Simulation summary

Formula  Space group  System  measured  Theory  Remark  Result
CuInO₂ (copper indium oxide)  P4mm, tetragonal  -  -  LAK  doubtful: it includes the strain energy of another functional's geometry  formation energy -1.01 eV/atom
TaCo3  R-3m  -  volume 12.21 Å³/atom (diffraction)  EAM (force field)  -  volume 12.3 Å³/atom
Ag4In4Se7S  R3m  -  -  DFT-PBEsol  -  volume 21.4 Å³/atom
cubic strontium titanium trioxide  Pm-3m, cubic  +1.5% uniaxial strain along [111], other dimensions held  -  SevenNet-l3i5 (machine-learned potential)  -  energy relative to the unstrained cell 2.498 meV/atom; uniaxial stress, positive in tension 4.303 GPa
ordered In₀.₅Ga₀.₅As  P3m1, trigonal  -0.75% biaxial strain in the (11-20) plane  unstrained In0.5Ga0.5As (alloy, F-43m): band gap 0.75 eV  DFT-HSE06  -  calculated smallest direct gap 0.442 eV
ordered GaTe₀.₅Se₀.₅  R3m, rhombohedral  -3.6% biaxial strain in the (0001) plane  -  rev-vdW-DF2  -  lowest optical phonon at the zone centre (negative if imaginary) 50.15 cm⁻¹
Au8O3S  P-42m  -1.6% biaxial strain in the (001) plane  -  DFT (LDA)  -  electron effective mass 0.61 m_e
MnFeAs  P4/nmm, tetragonal  -  -  DFT-PBE  -  formation energy -0.16 eV/atom
Se (elemental selenium)  P3₁21, trigonal  -3% biaxial strain in the (0001) plane  unstrained Se (trigonal, P3121): highest zone-centre phonon 237 cm⁻¹ (A1 Raman)  PBE+D3(BJ)  without LO-TO splitting  highest zone-center phonon 197 cm-1
Al₂B₄N₃Sb₃  Amm2, orthorhombic  -  -  rev-vdW-DF2  doubtful: it relaxed to a cell whose proportions differ from the given one's by over 8%  formation energy 0.35 eV/atom
NaGaS2  I-42d  -  -  PET-MAD-S 1.6 (machine-learned potential)  -  lowest optical phonon at the zone centre (negative if imaginary) 87.98 cm⁻¹
MoTe₂ (molybdenum(IV) telluride)  -  sheet, +4.8% uniaxial strain along a shortest lattice vector  -  DFT (LDA)  -  energy relative to the unstrained cell 19.00 meV/atom; uniaxial stress, positive in tension 3.382 N/m
In5GaP6  P31m  -  -  DFT-PBE  -  formation energy -0.26 eV/atom
TiTa5Al2C4  P3m1  -0.8% uniaxial strain along [11-20]  -  PET-MAD-S 1.6 (machine-learned potential)  -  energy relative to the unstrained cell 0.691 meV/atom; uniaxial stress, positive in tension -1.993 GPa
brookite TiO2  Pbca  -1.5% uniaxial strain along [010]  unstrained TiO2 (brookite, Pbca): band gap 3.2 eV (direct)  GFN1-xTB (tight binding)  -  calculated band gap 2.08 eV
WReS₃Te  P3m1, trigonal  -  -  vdW-DF-cx  -  density of states within about 0.2 eV of the Fermi level 0.356 states/eV per atom
Sn₃N₄ (tritin tetranitride)  P31c, trigonal  -  -  DFT-PBEsol  -  electron effective mass 0.09 m_e
Ti (titanium)  Im-3m, cubic  -  volume 17.68 Å³/atom (298 K, diffraction)  revTPSS  -  volume 16.6 Å³/atom
ordered LaCl₁.₅I₁.₅  Amm2, orthorhombic  +0.75% uniaxial strain along [100]  -  MACE-MPA-0+D3(BJ) (machine-learned potential)  -  volume 32.0 Å³/atom
VSe (vanadium(II) selenide)  P6₃mc, hexagonal  -  -  PET-OMat-S (machine-learned potential)  -  formation energy -0.27 eV/atom
MnP-type nickel monosilicide  -  +3% biaxial strain in the (001) plane  NiSi (Pnma): highest zone-centre phonon 398 cm⁻¹ (film, Raman scattering at room temperature)  DFT-PBE  without LO-TO splitting  highest zone-center phonon 371 cm-1
HfZrGe₂Si₂  C2, monoclinic  -  -  rSCAN  -  density of states within about 0.2 eV of the Fermi level 0.306 states/eV per atom
Ba₃ZrTi₂O₉  Pmm2, orthorhombic  at 2.5 GPa  -  DFT-r2SCAN  -  electron effective mass 0.83 m_e
rutile nickelous fluoride  -  -  band gap 9.0 eV  DFT-PBEsol  -  calculated band gap 1.09 eV
Cd₃MnTe₄  Pmm2, orthorhombic  +3% biaxial strain in the (001) plane  -  DFT-PBEsol  -  hole mass (harmonic mean over directions) 0.261 m_e; largest spin moment on one atom 4.128 μB; energy relative to the unstrained cell 6.804 meV/atom; mean in-plane stress, positive in tension 1.089 GPa
orthorhombic calcium dichloride  Pnnm, orthorhombic  -  refractive index 1.605 (hydrophilite, at 589 nm)  DFT-PBEsol  -  lowest optical phonon at the zone centre (negative if imaginary) 42.49 cm⁻¹; mean electronic relative permittivity 2.882; long-wavelength refractive index (mean over directions) 1.698
MnAs2FeO6  R3m  -  -  DFT-PBE  -  density 4.510 g/cm³; mean distance to the nearest neighbour 1.866 Å; lattice constant a 5.555 Å; lattice constant c 14.74 Å; mean distance from the As site to its 3 nearest neighbours 1.852 Å
sapphire (aluminum(III) oxide)  -  -2.4% biaxial strain in the (0001) plane  unstrained Al2O3 (R-3c): static permittivity 9 (substrate ceramic, at 1 MHz)  DFT-PBE  -  static dielectric constant 9.9
Nb3V3GaGe  R3  -  -  PET-OMAD-S (machine-learned potential)  -  formation energy -0.24 eV/atom
BP  P63/mmc  at 3 GPa  BP (zinc blende, F-43m) at ambient pressure: band gap 2.0 eV  DFT-HSE06  -  calculated band gap 0.00 eV
Fe₂AsBr  P-6m2, hexagonal  -  -  SevenNet-l3i5 (machine-learned potential)  -  formation energy 0.01 eV/atom
delta′-dititanium nitride  -  +3% biaxial strain in the (001) plane  unstrained Ti2N (P42/mnm): density 4.91 g/cm³ (X-ray density); unstrained Ti2N (α, tetragonal, I41/amd): a = 4.14, c = 8.805 Å  DFT-PBEsol  -  lattice constant a 4.229 Å; lattice constant c 8.612 Å; density 4.732 g/cm³; mean distance to the nearest neighbour 2.008 Å; shortest distance from N to its first shell of neighbours 2.008 Å; longest distance from N to its first shell of neighbours 2.120 Å